DFT results

compound  space group  system  observed  method  remark  result
CaMg2Pd9  P4/mmm  -  -  AM05  -  average DOS within approximately ±0.4 eV of the Fermi level 0.827 states/eV per atom
Pt3Al  I4/mcm  Ta substituting for Al, 1 in 8  -  r2SCAN  -  average DOS within approximately ±0.4 eV of the Fermi level 0.487 states/eV per atom
Bi2OS2  P4/nmm  -  a = 3.961, c = 13.802 Å (tetragonal layered, CeOBiS2 type, 300 K, synchrotron powder XRD)  r²SCAN+D3(BJ)  -  unit-cell edge length a 3.946 Å; lattice parameter c 13.90 Å; crystallographic density Dx 7.639 g/cm³; average distance from each atom to its closest neighbor 2.498 Å; average distance from Bi to its 4 nearest neighbors 2.537 Å
TaCuGe2  P4/nmm  -  -  SG4  -  average DOS within approximately ±0.4 eV of the Fermi level 0.274 states/eV per atom
ZrSn2S2Se4  C2/m  -  -  rVV10  -  V/N 25.9 Å³/atom
RbLiPdF6(11-20) surface  P312  10.5 Å slab  -  HSE06  -  calculated smallest valence-to-conduction band gap at the same k-point 0.902 eV
Al2Se3 (aluminum selenide)  -  (110) thin film, approx. thickness 7 Å, S instead of the outermost Se  -  PBEsol  -  average distance from each atom to its closest neighbor 2.248 Å; z_max − z_min of the atomic positions 5.968 Å; distance from a substituted site to the nearest host atom in the film 2.173 Å
CsIO3 (cesium iodate)  Pmn21  substitutional S on the O site (SO) (5-fold site), site fraction 1/18  -  r²SCAN+rVV10  doubtful: it includes the strain energy of another functional's geometry  substitution energy 2.25 eV
Au2Cu2Sn  P4/mbm  substitutional Al on the Sn site (AlSn), site fraction 1/6  -  HSE06  -  substitution energy -0.28 eV
Mg3Cd3S2Se4  P3m1  substitutional Cl on the S site (ClS) (next to 4 Mg), site fraction 1/8  -  r2SCAN  -  unit-cell edge length a 4.252 Å; lattice parameter c 20.47 Å; doped-site bond distance d_avg, averaged over the 4 nearest neighbours 2.699 Å; relative change in mean atomic volume 1.283 %
orthorhombic Cu3AsS4  -  substitutional Mo on the As site (MoAs), site fraction 1/4  -  PET-OMat-S (machine-learned potential)  -  substitution energy -1.17 eV
In2Ga2AlAs5  I-4m2  neutral As vacancy (next to 2 Ga and 2 In), 30-atom cell, from the pure elements  -  r2SCAN  -  defect formation energy 3.03 eV
PdPbF6  R-3m  substitutional Cr on the Pd site (CrPd), site fraction 1/4  -  HSE06  -  calculated E_gap (HOMO-LUMO) 2.963 eV; net spin magnetisation per cell 2 μB; largest single-site spin moment (m_max) 1.940 μB
MgAgCu2  -  (100) film, about 10 Å thick ({110} on the underlying tetragonal axes), with Pd for the outermost Ag  -  PBEsol  -  average distance from each atom to its closest neighbor 2.623 Å; z_max − z_min of the atomic positions 8.047 Å; distance from a substituted site to the nearest host atom in the film 2.615 Å
Cu2CdSiSe4  I-42m  substitutional S on the Se site (SSe), site fraction 1/16  -  HSE06  -  calculated maximum gap around the Fermi energy 1.568 eV; calculated E_gap (HOMO-LUMO) 1.568 eV
Pt8CuAg  P4/m  -  -  r2SCAN  -  average DOS within approximately ±0.4 eV of the Fermi level 1.054 states/eV per atom; isotropic shear modulus μ (Hill approximation) 57.93 GPa; VRH-averaged elastic modulus E 160.7 GPa; energy relative to the composition-weighted average of Pt4Cu and Pt4Ag in their I4/m forms 0.041 meV per atom; Poisson's ratio (Voigt–Reuss–Hill average) 0.387; longitudinal wave velocity of the polycrystalline aggregate 4.066 km/s